scheelite (calcium wolframate), at 6 GPa / r2SCAN / volume: 12.2 Å³ per atom; vs expt.: CaWO4 (I41/a) at ambient pressure: volume 13.03 Å³/atom (diffraction)
NiAs-type TiTe (space group P63/mmc) / PBEsol / volume: 20.3 Å³ per atom; vs expt.: volume 20.34 Å³/atom (diffraction)
monoclinic Li1 Na1 Se4 V2 (space group P2/m), +0.75% uniaxial strain along [001] / MACE-MPA-0 (machine-learned potential) / volume: 20.5 Å³ per atom
calcium magnesium disilicate diopside, -2% biaxial strain in the (001) plane / rigid-ion Morse (force field) / volume: 10.9 Å³ per atom; vs expt.: unstrained CaMgSi2O6 (C2/c): volume 10.98 Å³/atom (diffraction)
orthorhombic Ge2 O6 Si1 Zr1 (space group Amm2) / PBE / volume: 13.2 Å³ per atom
wurtzite magnesium telluride, -1% biaxial strain in the (11-20) plane / PBEsol / volume: 33.1 Å³ per atom; vs expt.: unstrained MgTe (P63mc): volume 32.42 Å³/atom (diffraction)
MoNiGeSi (space group P21/m) / PBE / volume: 14.5 Å³ per atom
tetragonal Mg1 O2 Zn1 (space group I$\bar{4}$2d) / MACE-MPA-0 (machine-learned potential) / volume: 12.3 Å³ per atom
TaNbO4 (space group Cmmm) / PBE / volume: 12.0 Å³ per atom
Li2MgBi (space group P4/mmm) / PET-OMAD-S (machine-learned potential) / volume: 20.5 Å³ per atom
trigonal Al1 Ga1 In1 P3 (space group P3m1), -2.25% uniaxial strain along [1-100] / RPBE / volume: 23.1 Å³ per atom
tetragonal Ca1 Cl2 H2 K2 (space group P4/mmm) / LDA / volume: 23.8 Å³ per atom
ZrHfN2 (space group P4/mmm) / PBEsol / volume: 11.6 Å³ per atom
orthorhombic Co5 Fe1 Pt6 (space group Cmmm), +1.5% biaxial strain in the (001) plane / PBE / volume: 13.9 Å³ per atom
hexagonal Ni (nickel) (space group P6$_{3}$/mmc), started as P63/mmc / PET-OMat-S (machine-learned potential) / volume: 10.8 Å³ per atom; vs expt.: Ni (Fm-3m): volume 10.94 Å³/atom (293 K, diffraction)
rhombohedral C1 N3 Zr6 (space group R3) / PBE / volume: 14.8 Å³ per atom